Crystal; Space group; Functional; Calculated energy gap [eV]; experimental value
C2K2Pd; P-3m1; DD-r2SCANH with spin-orbit coupling; 2.65; optical gap = 2.55 eV (at the absorption edge's inflection point, at an unstated temperature, by diffuse reflectance, on a powder)
OsSiTa; Ima2; PBE; 0.00; -
Co5Ni3; P63/mmc; r2SCAN; 0.00; -
BaCuSn3; I4mm; r2SCAN; 0.00; -
demicheleite-(I) (BiSI); Pnma; HSE06 with spin-orbit coupling; 1.67; band gap = 1.63 eV (band-edge photoluminescence peak at room temperature)
Cs4KAu5; R-3m; PBE; 2.18; -
GeKP; P63mc; r2SCAN+rVV10; 1.01; -
As2Ca3; P-4m2; DD-r2SCANH with spin-orbit coupling; 1.67; -
F6NiZr; Fm-3m; r2SCAN; 3.62; -
Cl6Mo2Te6W3; P31m; r2SCAN+rVV10; 0.75; -
PbBiSe2Br; C2/m; HSE06; 1.45; -
BiCs2F3O; Pmc21; HSE06; 3.85; -